First-principles data

[rVV10] iron disilicide in P4/mmm, no. 123, under uniaxial strain of -2% in the [001] direction (remark: without LO-TO splitting): highest-frequency Γ mode without LO–TO splitting = 566 cm^-1
[DFT (PBEsol)] LiZnP in F-43m: volume per atom = 15.2 Å3/atom [experimental value: volume 16.08 Å³/atom (diffraction)]
[DFT (PBEsol)] V2CuGa in Pmmm, no. 47: Hill-averaged Poisson ratio = 0.336, isotropic aggregate V_P = 5.889 km s⁻¹, polycrystalline transverse sound velocity = 2.929 km s⁻¹, elastic-constant Debye temperature T_D = 418.9 K
[DFT (PBEsol)] Rb2TeBr4 in I4/mmm, no. 139, fixed Rb2SeBr4 cell (remark: without LO-TO splitting): highest-frequency Γ mode without LO–TO splitting = 166 cm^-1